Calculated properties

We ran vdW-DF-C09 on orthorhombic PdNSe2F6 (Cmmm, orthorhombic) (remark: doubtful: it includes the strain energy of another functional's geometry) and found that its enthalpy of formation is -1.0 eV atom⁻¹. When rhombohedral RuPdGe2Si2 (R-3m, rhombohedral) (on the lattice of RuNiGe2Si2) is calculated with r²SCAN, the density of states within about 0.2 eV of the Fermi energy is 0.339 states/eV per atom. When orthorhombic Rb2AgCl (Cmcm, orthorhombic) (on the lattice of Cs2AgCl) is calculated with GGA-PBEsol, the VRH shear modulus G is 5.00 GPa, the Young's modulus (Voigt–Reuss–Hill average) is 11.70 GPa, the Voigt-Reuss-Hill Poisson ratio ν_VRH is 0.170, the longitudinal wave speed c_L in a polycrystal is 2.021 km s⁻¹, the shear sound speed (polycrystalline) is 1.274 km s⁻¹ and the elastic Debye temperature θ_D is 119.8 K. When orthorhombic AgZnCdTlS4 (Ama2, orthorhombic) is calculated with PET-OMat-S+D3(BJ) (machine-learned potential), the enthalpy of formation is -0.5 eV atom⁻¹. When rhombohedral LaCrH6 (R-3m, rhombohedral) is calculated with BLYP (remark: doubtful: it relaxed to a cell whose proportions differ from the given one's by over 8%), the mean atomic volume is 10 Å3/atom. We ran OFR2 on orthorhombic CsHgZn3As3 (Pmm2, orthorhombic) and found that its enthalpy of formation is -0.2 eV atom⁻¹. We ran MACE-MPA-0 (machine-learned potential) on monoclinic Ti3NbAl8 (Cm, monoclinic) (+2% uniaxial strain along [010], other dimensions held) and found that its E(ε) − E(0) is 3.573 meV per atom and its uniaxial stress σ (positive in tension) is 3.535 GPa. We ran GGA-PBEsol on orthorhombic CrWN2 (Pmm2, orthorhombic) (+0.8% biaxial strain in the (001) plane) and found that its mean atomic volume is 9 Å3/atom. We ran MGGAC on Rb2InBiBr6 (Fm-3m) and found that its hole effective mass (harmonic mean over directions) is 0.110 m₀ and its median of the energy distribution of optical transitions is 3.379 eV. When tetragonal Ti4CuAl (P4/mmm, tetragonal) is calculated with r2SCAN-L, the density of states within about 0.2 eV of the Fermi energy is 0.872 states/eV per atom. When orthorhombic CO2 (carbon dioxide) (Pbcn, orthorhombic) is calculated with HSE06+D3 (remark: doubtful: two programs disagree under rVV10), the mean atomic volume is 16 Å3/atom. Experiment gives CO2 (Pa-3) a volume of 14.82 Å³/atom (150 K, diffraction). When monoclinic ReMoPSb3 (Cm, monoclinic) is calculated with HSE, the calculated electronic band gap is 0.0 eV. We ran r2SCAN+D4 on monoclinic C4OS5 (Pc, monoclinic) (at 8 GPa) and found that its electron effective mass is 1.49 m₀. When CsCuAs (C2/m) (-0.5% biaxial strain in the (100) plane) is calculated with HSE, the mean atomic volume is 32 Å3/atom. When a sheet of HfSn2S6 is calculated with r2SCAN+rVV10, the electron affinity χ is 5.6 eV. We ran HSE on cubic TiFe4In (F-43m, cubic) (remark: doubtful) and found that its magnetic moment is 1.6 μ_B/atom. We ran LDA+SOC on tetragonal MnNiAl2 (P4/mmm, tetragonal) and found that its magnetic moment is 0.5 μ_B/atom. Experiment gives Ni0.5Mn0.5Al (alloy, Pm-3m) a saturation moment per atom of 0.385 μB (4 K, vibrating sample magnetometry). When monoclinic Zr3SSe5 (Cm, monoclinic) is calculated with r2SCANh, the calculated min. direct gap is 1.359 eV. We ran GGA-PBEsol on BaCaSnO4 (Cmc21) and found that its electron effective mass is 0.43 m₀. We ran HSE06+D3(BJ) on VPtTe4 (P2/m) and found that its calculated electronic band gap is 0.0 eV. We ran SOGGA on Ba3In2As2P2 (Cm) (+0.75% biaxial strain in the (001) plane) and found that its mean atomic volume is 29 Å3/atom. When orthorhombic TlPrCdSe3 (Cmcm, orthorhombic) (on the lattice of CsPrCdSe3) is calculated with GGA-PBEsol, the magnetic moment is 0.3 μ_B/atom. When rhombohedral SbTlF6 (R-3, rhombohedral) is calculated with revTPSS (remark: doubtful: it includes the strain energy of another functional's geometry), the enthalpy of formation is -2.2 eV atom⁻¹. When orthorhombic TaWIr3Co3 (Amm2, orthorhombic) (at 10 GPa) is calculated with PET-OMat-S (machine-learned potential), the mean atomic volume is 13 Å3/atom. We ran r²SCAN on trigonal CaMgPd2Si2 (P-3m1, trigonal) (+1% uniaxial strain along [11-20]) and found that its mean transverse normal strain is -0.311 %. We ran SevenNet-0 (machine-learned potential) on rhombohedral Hg3Pb4S3Se4 (R3m, rhombohedral) and found that its enthalpy of formation is -0.3 eV atom⁻¹. We ran GGA-PBEsol on Re3VS4Te4 (R3m) and found that its density of states within about 0.4 eV of the Fermi energy is 0.433 states/eV per atom. When HgZr2Mo (P4/mmm) (on the lattice of MgZr2Mo) is calculated with PBEsol+SOC, the density of states within about 0.2 eV of the Fermi energy is 0.823 states/eV per atom and the mean carrier speed at the Fermi energy is 3.429 10⁵ m/s. We ran MACE-MPA-0 (machine-learned potential) on monoclinic Ba2BiNbO6 (C2/m, monoclinic) and found that its enthalpy of formation is -2.6 eV atom⁻¹. We ran LDA on tetragonal SnCdTeSe (P4/mmm, tetragonal) and found that its calculated electronic band gap is 0.0 eV. We ran TPSSh on α-silver gallium oxide (R-3m, rhombohedral) (+0.75% biaxial strain in the (0001) plane) and found that its calculated min. direct gap is 2.781 eV, its E(ε) − E(0) is 1.041 meV per atom and its mean in-plane stress σ_∥ (positive = tensile) is 2.239 GPa. As measured, unstrained AgGaO2 (Pna21) has a band gap of 2.2 eV (powder). When NiTa2Cl12 (P-1) (-3.6% uniaxial strain along [100], other dimensions held) is calculated with HSE (remark: doubtful), the hole effective mass (harmonic mean over directions) is 1.483 m₀.